Simulation summary

PBEsol predicts that the (110) surface of B2 NiAl [Pm-3m] (8.1 Å film) has a vacuum work function of 4.84 eV. Experimentally, it has a work function of 4.8 eV (single crystal, (110) face). LDA gives a thin film exposing the (100) face of ThNi (~14 Å thick, outermost Th replaced by Hf) a vacuum work function of 3.54 eV. LDA gives a two-dimensional structure of FeCoSeTe [Pmm2, no. 25] (number of layers: 2) (remark: doubtful) a vacuum work function of 3.90 eV. PBEsol predicts that the (110) surface of CuZnSn [Fmmm] (6.8 Å film) has a vacuum work function of 3.85 eV.